compound	space group	case	functional	calculated smallest direct gap [eV]	experimental value
β-cristobalite silica	Fd-3m	-	DFT (PBE)	5.926	SiO2 (P42/mnm): optical gap 8.75 eV (single crystal, 290 K, optical absorption threshold)
AlSb (aluminum antimonide)	-	-	LAK	1.907	smallest direct gap 2.22 eV
trigonal ordered Mg0.5Zn0.5O	P3m1	-2.25% uniaxial strain parallel to [11-20]	PBE0@PBE	3.804	Mg0.5Zn0.5O (alloy, P63mc): band gap 4.5 eV (film)
cubic cesium lead bromide	Pm-3m	(111) biaxial strain, ε = +1.5%	HSE06@PBE	1.919	-
orthorhombic AlB2P3	Cmcm	-	rev-vdW-DF2	0.787	-
rhombohedral lithium tantalum niobium oxide (Li2TaNbO6)	R3	4.5 GPa	DFT (LDA)	3.558	-
monoclinic Pb6SeTe5	C2/m	(100) biaxial strain, ε = +2.4%	HSE06@PBE	1.094	-
monoclinic cadmium gallium tin oxide (Cd3Ga2SnO8)	Cm	(100) biaxial strain, ε = +1%	DFT (PBE)	0.430	-
CdZnSSe	Pmc21	+1.2% uniaxial strain along [010]	PBEsol+D3(BJ)	0.906	Cd0.5Zn0.5S0.5Se0.5 (wurtzite, P63mc): band gap 2.43 eV (film, 300 K, optical transmission)
kappa-alumina	-	(010) biaxial strain, ε = -1.2%	DFT (r2SCAN)	6.139	unstrained Al2O3 (sapphire, R-3c): band gap 9.0 eV (300 K)
orthorhombic ordered AlSb0.75As0.25	Amm2	-	GLLB-SC	1.171	-
BeCdSi2P4	I-4	at 4 GPa	HSE06@PBE	2.008	-
triclinic Cd4GeN8Si3	P1	-	PBE0@PBE	3.752	-
monoclinic GeO7Sc2Si	Cm	(010) biaxial strain, ε = +1.6%	hybrid DFT (HSE06)	6.503	-
GeSe (germanium selenide)	-	sheet, ε_biax = +1.6% in plane	MS2	1.333	-
trigonal C2HfSi	P3m1	sheared by +1.5% between the [1-100] and [0001] axes	WC	1.129	-
tetragonal ScTaO4 (scandium tantalate)	I41md	-	BLYP	3.554	-
rhombohedral ordered Ge2.5Si0.5N4	R-3m	(10-10) biaxial strain, ε = +1%	HSE06@PBE	3.214	-
NaCl-type magnesium selenide	-	-	DFT (LDA)	2.179	MgSe (zincblende, F-43m): band gap 4.0 eV
orthorhombic germanium monosulfide	-	-	DFT (LDA)	0.959	smallest direct gap 1.6 eV (single crystal, room-temperature absorption)
hexagonal boron nitride	-	+0.8% uniaxial strain parallel to [11-20]	GW (G0W0@PBE)	5.077	BN (hexagonal (layered), P63/mmc): smallest direct gap 6.42 eV (film, 300 K, photocurrent excitation spectroscopy)
tetragonal As4Mg2SiSn	I-4	-	hybrid DFT (HSE06)	1.845	-
ordered WSe0.5Te1.5	-	sheet, +3% in-plane uniaxial strain perpendicular to the shortest lattice vector	HSE06@PBE	1.531	-
orthorhombic As2Ga3P	Imm2	-	PW91	1.117	-
monoclinic magnesium cadmium zinc oxide (MgCd2Zn3O6)	Cm	15 GPa	HSE06@PBE	2.265	-
orthorhombic In2O3 (indium oxide)	Pbcn	-	HSE06@PBE	2.173	In2O3 (Ia-3): band gap 2.6 eV
La4HfZr2O12	R-3	-1% uniaxial strain along [11-20]	DFT (PBEsol)	4.049	-
tetragonal Ca2O6SbTa	I4/m	6 GPa	r2SCAN+D3(BJ)	1.553	-
kesterite Ag2Se4SiZn	-	+1% uniaxial strain parallel to [100]	PBE0@PBE	2.419	-
Cd2Hg2SeTe3	R3m	+1.5% biaxial strain in the (0001) plane	B3LYP	0.570	-
BaPbZr2O6	Pmm2	-	HSE06@PBE	4.963	-
MgHfO3	Cmce	-	HSE06@PBE	5.033	-